First-principles data

According to AM05, the (100) surface of Y2Ni2Al (Immm) (4.1 Å film) has a specific surface energy of 1.6 J/m2. According to MACE-MPA-0 (machine-learned potential), orthorhombic PtSi (Pnma) has a ΔEf of -0.7 eV atom⁻¹. Experimentally, PtSi (Pnma) has a formation enthalpy of -120 kJ/mol (298.15 K). According to PBE, Rh3Co2Ru7 (#189) has a magnetization M of 0.1 μB/atom. At the HSE06@PBE level, an atomically thin sheet of Ge2Sb4Se3Te5 (#8) (1-layer) (remark: doubtful) shows an electron affinity χ of 5.0 eV. According to LDA, θ-Al2Cu (I4/mcm) (remark: doubtful: it includes the strain energy of another functional's geometry) has a ΔEf of -0.2 eV atom⁻¹. In the lab, it shows a formation enthalpy of -9.75 kcal/mol, or -0.141 eV/atom (298 K). According to PBEsol, a (100)-oriented film of In2NP (approximately 8 Å thick, indexed in the ordered unit cell, with As on the outermost P sites) has an electron affinity χ of 4.3 eV. At the Stillinger-Weber (force field) level, Hg5S2Se2Te (#44) shows a lowest optical-branch frequency at the BZ center (negative for an imaginary mode) of 34.66 1/cm. At the PBE level, an atomically thin sheet of SnGeSb4Te4Se4 shows an electron affinity χ of 4.6 eV. At the PBE+D3(BJ) level, a Tl atom occupying a Cd lattice site (next to 3 S and 1 Te) in Cd2MgZnS3Te (#6) (on 1 of 8 sublattice sites) shows a net magnetic moment of the simulation cell (spin only) of 0.924 μ_B and a largest local magnetic moment (spin contribution) of 0.176 μ_B. According to PBE, a neutral W-site vacancy in ditungsten boride (W2B) (#140) (W-rich chemical potentials, 24 atoms per supercell, biaxial ε∥ = -2% in (001)) has a defect formation energy of 2.3 eV. According to SevenNet-l3i5 (machine-learned potential), beta-silver telluride has a volume per atom of 23 A^3/atom. Experiment gives it a volume of 22.56 Å³/atom (297 K, diffraction). At the PET-MAD-S 1.6 (machine-learned potential) level, ZnInAlO4(11-20) surface (#160) (8.2 Å thick film) shows a specific surface energy of 1.3 J/m2.